According to BEEF-vdW, xenotime-type LuPO4 has a theoretical Eg (direct) of 6.00 eV. Experimentally, it has an optical gap of 8.6 eV (host exciton creation energy).
According to r2SCAN+D4, Cs2SnP2Se6 in P21/c has a volume per atom of 33.6 Å^3/atom. In experiments on it, the volume is 32.97 Å³/atom (293 K, diffraction).
At the GGA-PBE level, Co3S4 in Fd-3m shows an E_form of -0.44 eV per atom. In experiments on Co3S4 (Fd-3m), the formation enthalpy is -360 kJ/mol (298 K, thermochemical tables).
At the r2SCAN+D3 level, the ruthenium titanium silicide Ru2TiSi in Fm-3m shows a volume per atom of 13.1 Å^3/atom.
At the DFT-LDA level, rhombohedral Bi2Te3 in R-3m shows a volume per atom of 32.7 Å^3/atom. Measurements on it find a volume of 33.87 Å³/atom (diffraction).
According to BEEF-vdW, the iridium sulfide Ir2S3 in Pbcn has an E_form of -0.33 eV per atom. As measured, Ir2S3 (Pbcn) has a formation enthalpy of -234 kJ/mol.
At the rev-vdW-DF2 level, FeGa3 intermetallic in P42/mnm shows a theoretical energy band gap of 0.44 eV.
According to rVV10, rock-salt PbTe has a bulk modulus K of 41 GPa. As measured, it has a bulk modulus of 41.1 GPa (303 K).
According to r²SCAN, zhangpeishanite (BaClF) has a G (polycrystalline average) of 20.9 GPa, an isotropic Young's modulus of 54.4 GPa, an orientation-averaged Poisson's ratio of 0.304, a single-crystal elastic constant C11 of 76.9 GPa, a single-crystal elastic constant C13 of 36.6 GPa and a single-crystal elastic constant C33 of 64.3 GPa. As measured, it has a C11 of 71.9 GPa (sound velocities), a C13 of 31.9 GPa (sound velocities) and a C33 of 65.6 GPa (sound velocities).
At the r2SCANh level, FeTe2O5Br in P21/c shows a theoretical Eg (direct) of 2.62 eV.
At the GGA-PBE level, Sm4GaSbS9 in Aea2 shows a volume per atom of 23.3 Å^3/atom. Experiment gives it a volume of 22.52 Å³/atom (293 K, diffraction).
According to revPBE, the bismuth manganese telluride Bi2MnTe4 in R-3m (remark: it relaxed far from the starting structure; from a calculation that gave no moduli) has a single-crystal elastic constant C11 of 39.9 GPa, a single-crystal elastic constant C12 of 11.5 GPa, a single-crystal elastic constant C13 of 0.1 GPa, a single-crystal elastic constant C33 of 0.5 GPa, a single-crystal elastic constant C44 of 0.1 GPa and a single-crystal elastic constant C66 of 14.2 GPa.
According to MS2, BiSeI in Pnma has a lattice constant a of 8.756 angstrom, a unit-cell edge length b of 4.200 angstrom and a cell parameter along the c axis of 11.069 angstrom. Experiment gives it a = 8.707, b = 4.22, c = 10.584 Å (on the paper's own axes).
At the vdW-DF2 level, Pd2ZrSn intermetallic in Fm-3m shows a lattice constant a of 6.822 angstrom. Experimentally, Pd2ZrSn (Fm-3m) has a = 6.561 Å (cubic MnCu2Al-type full Heusler, 300 K, powder XRD).
According to rev-vdW-DF2, the potassium indium sulfide KInS2 in C2/c has a theoretical Eg (direct) of 2.02 eV.
At the revTPSS level, ScAu2 intermetallic in I4/mmm shows an E_form of -0.81 eV per atom. As measured, ScAu2 (I4/mmm) has a formation enthalpy of -0.8644 eV/atom (high-temperature direct synthesis calorimetry).